compound & symmetry & system & lab value & method & remark & result \\
\hline
Al$_{2}$GaP$_{2}$As & P3m1 & (10$\bar{1}$0)-plane biaxial strain: +3%, cell clamped out of plane & - & GFN1-xTB (tight binding) & - & energy relative to the unstrained cell 17.47 meV/atom; mean in-plane stress, positive in tension 4.036 GPa \\
ordered MgSn$_{0.5}$Ge$_{0.5}$N$_{2}$ & Pc & (001) plane strained biaxially by +2% & - & DFT-PBEsol & - & volume 13.1 Å³ per atom \\
Ta$_{2}$WMo$_{2}$C$_{5}$ & P3m1 & - & - & DFT-PBEsol & - & lattice constant a 2.941 Å; lattice constant c 14.18 Å; density 12.46 g/cm³; mean distance to the nearest neighbour 2.192 Å; shortest distance from C to its first shell of neighbours 2.165 Å; longest distance from C to its first shell of neighbours 2.272 Å \\
Sc3In2N5 & I4/mmm & +1.5% biaxial strain in the (110) plane, other dimensions held & - & DFT-PBEsol & doubtful: the gap is so narrow that the bands may be inverted & hole mass (harmonic mean over directions) 0.482 m_e \\
MoFeCo$_{3}$Cu$_{3}$ & P$\bar{4}$m2 & - & - & EAM (force field) & - & volume 12.1 Å³ per atom \\
WMoO6 & Cmcm & - & - & DFT-PBEsol & doubtful & shortest distance from Mo to its first shell of neighbours 1.715 Å \\
Ni$_{3}$CuAl$_{4}$ & R$\bar{3}$m & (0001) plane strained biaxially by -1% & - & DFT-PBEsol & - & volume 11.8 Å³ per atom \\
Mo2Si5C7 & R3m & - & - & PET-OMAD-S (machine-learned potential) & - & bulk modulus 217 GPa \\
SbFeO$_{3}$ & R3m & -1.5% strain applied along the [0001] axis & - & DFT (r2SCAN) & - & mean transverse strain 0.192 % \\
beta-tridymite SiO2 & P63/mmc & - & volume = 15.23 Å³/atom (diffraction) & PET-OMAD-S (machine-learned potential) & - & volume 17.1 Å³ per atom \\
Hf & Fm-3m & - & Hf (P63/mmc): band gap = 0 eV (a metal, no gap) & DFT (r2SCAN) & - & theoretical band gap 0.00 eV \\
MgTaNbO6 & P42nm & - & - & MACE-MPA-0+D3(BJ) (machine-learned potential) & - & lowest optical phonon at the zone centre (negative if imaginary) -44.93 cm⁻¹ \\
TiTa2NbRu4 & Cmmm & - & - & PET-OMAD-S (machine-learned potential) & - & formation energy -0.38 eV per atom \\
GeSi$_{5}$C$_{6}$ & P31m & - & - & DFT-PBE & - & theoretical smallest direct gap 2.380 eV \\
GdRuNiSi$_{2}$ & I$\bar{4}$m2 & +2.25% strain applied along the [001] axis & - & DFT-PBE & - & magnetic moment 1.42 μB per atom \\
rock-salt ZrC & Fm-3m & - & volume = 12.98 Å³/atom (298 K, diffraction) & DFT-PBE & - & volume 13.0 Å³ per atom \\
Hf2GeSiSe2 & P-4m2 & on the lattice of Hf2GeSiTe2 & - & hybrid DFT (HSE06) & - & theoretical band gap 0.00 eV \\
ordered Hf$_{0.25}$Ti$_{0.75}$O$_{2}$ & Cmmm & (010) plane strained biaxially by +1.5% & - & DFT-PBE & - & longest distance from Hf to its first shell of neighbours 2.095 Å; strain normal to the (010) plane -0.473 % \\
ordered Ba$_{0.5}$Sr$_{0.5}$TiO$_{3}$ & Pm & +1.5% strain applied along the [010] axis & Ba0.5Sr0.5TiO3 (alloy, Pm-3m): band gap = 3.46 eV (film, optical absorption edge) & DFT-PBEsol & doubtful: the cells may differ in a second way, such as a distortion that only some of them made, so their differences needn't come from the stated change & theoretical band gap 1.82 eV \\
ordered Hf$_{0.25}$Zr$_{0.75}$Se$_{2}$ & I$\bar{4}$2m & - & - & HSE06@PBE & - & theoretical smallest direct gap 1.508 eV \\
Sr$_{2}$NbSnO$_{6}$ & P4/mmm & - & - & WC & - & density of states within about 0.2 eV of the Fermi level 0.287 states/eV per atom \\
ordered NaBiS$_{1.5}$Te$_{0.5}$ & Cm & ε = +1.6% along [100], all other strain components zero & - & DFT-PBE & - & mean distance to the nearest neighbour 2.871 Å; shortest distance from S to its first shell of neighbours 2.797 Å; longest distance from S to its first shell of neighbours 3.331 Å \\
ordered Mg$_{0.375}$Zn$_{0.625}$O & Pm & - & - & DFT (LDA) & doubtful: it includes the strain energy of another functional's geometry & formation energy -2.15 eV per atom \\
wurtzite zinc monosulfide & P6$_{3}$mc & - & ZnS (F-43m): highest zone-centre phonon = 277 cm⁻¹ (Raman scattering at room temperature) & PET-OMat-S (machine-learned potential) & without LO-TO splitting & highest zone-center phonon 323 cm⁻¹ \\
Y$_{2}$TlGaO$_{6}$ & R3 & - & - & DFT-PBEsol & doubtful & hole mass (harmonic mean over directions) 2.087 m_e \\
CuAlS2 & R3m & - & CuAlS2 (I-42d): volume = 18.38 Å³/atom (diffraction) & PET-OMat-S (machine-learned potential) & - & volume 18.9 Å³ per atom \\
VMo7N8 & P3m1 & - & - & SevenNet-0 (machine-learned potential) & - & shear modulus (Hill average) 128.5 GPa; Young's modulus (Hill average) 343.4 GPa; elastic constant C11 484.7 GPa; elastic constant C12 270.5 GPa; elastic constant C13 246.5 GPa; elastic constant C33 672.0 GPa \\
ordered In$_{0.8}$Al$_{0.2}$P & Cm & - & - & DFT-PBEsol & - & mean distance from the P site to its 4 nearest neighbours 2.510 Å \\
Fe$_{3}$Co$_{2}$Mn & P4/mmm & keeping the Fe$_{3}$Co$_{2}$Pt lattice & - & DFT (LDA) & - & density of states within about 0.2 eV of the Fermi level 0.873 states/eV per atom; spin polarisation near the Fermi level -5.09 %; largest spin moment on one atom 2.842 μB \\
MgBiVO$_{5}$ & P2$_{1}$/c & (001)-plane biaxial strain: +2.4%, cell clamped out of plane & - & DFT-PBEsol & doubtful & electron effective mass 2.80 electron masses \\
ordered Hf$_{0.5}$Zr$_{0.5}$NbO$_{4}$ & Pm & +1.5% strain applied along the [001] axis & - & MACE-MPA-0 (machine-learned potential) & - & energy relative to the unstrained cell 0.773 meV/atom; uniaxial stress, positive in tension 1.459 GPa \\
GaTe & - & sheet, +0.75% biaxial strain in its plane & - & MACE-MPA-0+D3(BJ) (machine-learned potential) & without LO-TO splitting & highest zone-center phonon 246 cm⁻¹ \\